Computed values

| Compound | Symmetry | System | lab value | Functional | Volume [A^3/atom] |
|---|---|---|---|---|---|
| CoO(OH) | Pmn21 | - | CoO(OH) (P63/mmc): volume 7.77 Å³/atom (diffraction) | r²SCAN+U | 6.8 |
| KAlF4 | P4/mbm | - | volume 13.05 Å³/atom (diffraction) | r2SCAN | 13.0 |
| Sm3Hg5 | P-62m | - | - | r2SCAN | 26.1 |
| SrNi2Zn2 | I4/mmm | - | - | r2SCAN | 17.5 |
| MnGeF6 | R-3 | - | - | r²SCAN+rVV10 | 12.1 |
| Ca3CuO2F4 | P4/mmm | - | - | r2SCAN | 12.7 |
| double perovskite Ba2AgIO6 | - | - | - | r²SCAN+rVV10 | 14.9 |
| hexagonal Eu(OH)3 | - | - | - | r2SCAN | 9.1 |
| β-InSe | P63/mmc | - | - | r2SCAN | 30.9 |
| CdP8Te | Pc | - | - | r²SCAN+rVV10 | 23.8 |
| La6Co5TeO18 | P21/c | - | - | r²SCAN+U | 12.2 |
| Zn2VMoO6 | R3 | - | - | r2SCAN | 10.4 |
| Ba2CrF6 | P-1 | - | - | r²SCAN+U | 15.5 |
| La3Pd4Zn4 | Immm | - | - | PBE | 20.9 |
| Zr3Bi2Te | P63/mmc | no spin | - | r2SCAN | 26.6 |
| CaCoF4 | P2/c | - | - | r²SCAN+U | 12.5 |